First-principles data

* FrAlSe2 (C2/c): r²SCAN+rVV10 shifted to the HSE06 gap n(0) 2.04, high-frequency dielectric constant 4.17, optical constant n at 589 nm 2.11, static electronic birefringence 0.075, refractive-index anisotropy at 589 nm 0.083, Vd 21
* Ca5Al2 (Ibam): r2SCAN intensity reflection coefficient at 450 nm 59 %, intensity reflection coefficient at 550 nm 61 %, intensity reflection coefficient at 633 nm 59 %, intensity reflection coefficient at 650 nm 59 %
* Gd2Ti2O7 (Cmc21): r2SCAN volume scaling exponent of the magnetic moment 0.03, bulk modulus 143 GPa; vs measured: Gd2Ti2O7 (Fd-3m): bulk modulus = 176 GPa (high-pressure X-ray diffraction)
* BiSb (P2/m): r²SCAN+rVV10 intensity reflection coefficient at 450 nm 77 %, intensity reflection coefficient at 550 nm 74 %, intensity reflection coefficient at 633 nm 69 %, intensity reflection coefficient at 650 nm 69 %
* La3Al4Ge4 (C2/m): r2SCAN average net Bader charge per La atom 1.36 e, average net Bader charge per Al atom 0.79 e, average net Bader charge per Ge atom -1.80 e
* BaNiSn2 (R-3m): r2SCAN interband ε2 at 3 eV 11, interband ε2 at 5 eV 9.1
* Cs2NiMnS4 (Fddd): r²SCAN+rVV10 Ni NQCC (absolute value) 6.65 MHz, highest pure quadrupole resonance frequency of nickel 3.35 MHz, EFG Vzz (Mn) -0.90 ×10²¹ V/m², manganese electric field gradient (EFG) asymmetry parameter 0.38, Mn NQCC (absolute value) 7.19 MHz, highest pure quadrupole resonance frequency of manganese 2.10 MHz
* AlAsTe (Pca21): r²SCAN shifted to the HSE06 gap n(0) 3.72, high-frequency dielectric constant 13.8, optical constant n at 589 nm 4.98, static electronic birefringence 0.009, refractive-index anisotropy at 589 nm 0.118, lowest photon energy with direct absorption coefficient α_dir ≥ 1 μm⁻¹ 1.92 eV
* Mg4Co5Te3O18 (C2/c): r²SCAN+U Bader volume averaged over Mg sites 5.0 Å3, Bader volume averaged over Co sites 9.8 Å3, Bader volume averaged over Te sites 8.4 Å3, Bader volume averaged over O sites 13.6 Å3
* La2Rh4ZnP3 (P-4m2): r2SCAN Zn NQCC (absolute value) 3.99 MHz, highest pure quadrupole resonance frequency of zinc 1.20 MHz
* CuAs2Cl (R3m): r²SCAN+rVV10 Cu 3d electron count per atom (filled states) 9.7, band center ε_3d − E_VBM of occupied Cu states -1.50 eV, As 4s electron count per atom (filled states) 1.8, band center ε_4s − E_VBM of occupied As states -10.56 eV, As 4p electron count per atom (filled states) 3.2, Cl 3p electron count per atom (filled states) 5.6
* Pt2AsTe (P-6m2): r2SCAN intensity reflection coefficient at 450 nm 67 %, intensity reflection coefficient at 550 nm 67 %, intensity reflection coefficient at 633 nm 67 %, intensity reflection coefficient at 650 nm 67 %
* Pa2AsON (P3m1): r2SCAN calculated bandgap energy 0.00 eV
* KCdRhF6 (Imma): r2SCAN V/N 16.9 Å³/atom
* Ni3Ir8 (C2/m): r2SCAN volume scaling exponent of the magnetic moment 5.14, bulk modulus 324 GPa
* CaNi4As2 (P42/mnm): r2SCAN intensity reflection coefficient at 450 nm 47 %, intensity reflection coefficient at 550 nm 52 %, intensity reflection coefficient at 633 nm 52 %, intensity reflection coefficient at 650 nm 53 %
* CaCu4Al2 (I4/mmm): r2SCAN Cu NQCC (absolute value) 10.9 MHz, highest pure quadrupole resonance frequency of copper 5.48 MHz, EFG Vzz (Al) -0.24 ×10²¹ V/m², aluminum electric field gradient (EFG) asymmetry parameter 0.00, Al NQCC (absolute value) 0.844 MHz, highest pure quadrupole resonance frequency of aluminum 0.253 MHz
* RbLiPuBr5 (C2/c): r²SCAN+rVV10 electron density-of-states effective mass 12 m_0, NC (300 K) 1e+21 per cm³, energy difference from the first conduction band to the next with the same spin 0.00 eV, separation between Ec↑ and Ec↓ 1.66 eV, hole DOS effective mass 18 m_0, VB effective density of states at 300 K 1.9e+21 per cm³
* Sc4Pd15Sn (P4/mmm): r2SCAN Sn 5p electron count per atom (filled states) 2.4, occupied Sn 5p band center relative to the Fermi level -4.32 eV
* RbNpCl2F6 (Immm): r²SCAN+rVV10 V/N 23.9 Å³/atom
* NiIrCl6 (P-31c): r²SCAN+U+rVV10 Ni 3d electron count per atom (filled states) 8.3, occupied Ni 3d band center relative to the Fermi level -3.72 eV, Ir 5d electron count per atom (filled states) 7.1, occupied Ir 5d band center relative to the Fermi level -3.04 eV, Cl 3p electron count per atom (filled states) 5.3, occupied Cl 3p band center relative to the Fermi level -3.00 eV
* Ca3ZnIn2 (Cmmm): r2SCAN In NQCC (absolute value) 19.4 MHz, highest pure quadrupole resonance frequency of indium 3.23 MHz
* La2GaSb (Cmcm): r²SCAN+rVV10 L* value 71, color coordinate a* 2, b* value -1, C* (CIELAB color) 3
* PrMgSn (I4/mmm): r2SCAN optical absorption per unit volume of a small spherical particle in water between 400 and 700 nm 14 μm²/μm³, optical absorption per unit volume of a small spherical particle in water between 700 and 1350 nm 6.8 μm²/μm³